Simulation summary

We ran PBEsol+D3 on zinc-blende indium nitride and found that its atomic volume is 15 Å³ per atom. In the lab, InN (P63mc) shows a volume of 15.39 Å³/atom (diffraction).
We ran rev-vdW-DF2 on Al2B4N5P [Cm] and found that its atomic volume is 12 Å³ per atom.
When CrB-type CuZr is calculated with EAM (force field) (remark: doubtful: it relaxed to a cell whose proportions differ from the given one's by over 8%), the atomic volume is 18 Å³ per atom.
When CSi7 [Cm] is calculated with GGA-PBEsol, the atomic volume is 17 Å³ per atom.
When fluorite-type PtAl2 [Fm-3m] is calculated with GGA-PBE, the atomic volume is 18 Å³ per atom. In the lab, it shows a volume of 17.20 Å³/atom (diffraction).
We ran PBE+D3(BJ) on rhombohedral tungsten disulfide (under an applied pressure of 0.5 GPa) and found that its atomic volume is 17 Å³ per atom. Experimentally, WS2 (R3m) at ambient pressure has a volume of 17.74 Å³/atom (diffraction).
We ran PET-MAD-S 1.6 (machine-learned potential) on CoNi3Si4 [#6] ((100)-plane biaxial strain: +1%) and found that its atomic volume is 12 Å³ per atom.
When TiTaCoAl3 [#38] is calculated with r²SCAN, the atomic volume is 15 Å³ per atom.
When RbGdHgSe3 [#63] is calculated with PBE+U, the atomic volume is 32 Å³ per atom.
When Na5LiSe3 [#189] (under an applied pressure of 2 GPa) is calculated with GGA-PBE, the atomic volume is 24 Å³ per atom.
We ran LDA on HgSnS2 [#187] and found that its atomic volume is 28 Å³ per atom.
We ran MACE-MPA-0 (machine-learned potential) on GaAlNSb [#25] (remark: doubtful: it relaxed to a cell whose proportions differ from the given one's by over 8%) and found that its atomic volume is 18 Å³ per atom.
We ran CHGNet 0.3.0 (machine-learned potential) on perovskite rubidium manganese fluoride (+2% [110] uniaxial strain) and found that its atomic volume is 16 Å³ per atom.
We ran CHGNet 0.3.0 (machine-learned potential) on niobium nitride [#186] (remark: doubtful: it relaxed to a cell whose proportions differ from the given one's by over 8%) and found that its atomic volume is 13 Å³ per atom. As measured, NbN (Fm-3m) has a volume of 10.52 Å³/atom (diffraction).
We ran rev-vdW-DF2 on Pt3SeS5 [#156] ((0001)-plane biaxial strain: +1.5%) and found that its atomic volume is 19 Å³ per atom.
When W5MoN6 [#187] is calculated with GGA-PBEsol, the atomic volume is 10 Å³ per atom.